Computed values

Task: estimate the PET-OMAD-S (machine-learned potential) result for In2Ga3P3As2 [R3m].
Answer: V/N 23.3 Å³ per atom

Task: estimate the SCAN+rVV10 result for AgAlSe2 [No. 166].
Answer: V/N 22.7 Å³ per atom
In the lab, AgAlSe2 (I-42d) shows a volume of 23.83 Å³/atom (diffraction).

Task: estimate the SevenNet-0 (machine-learned potential) result for CaCdPH [No. 186].
Answer: V/N 19.1 Å³ per atom

Task: estimate the HSE06 result for NiAlCu2 [No. 119].
Answer: V/N 11.9 Å³ per atom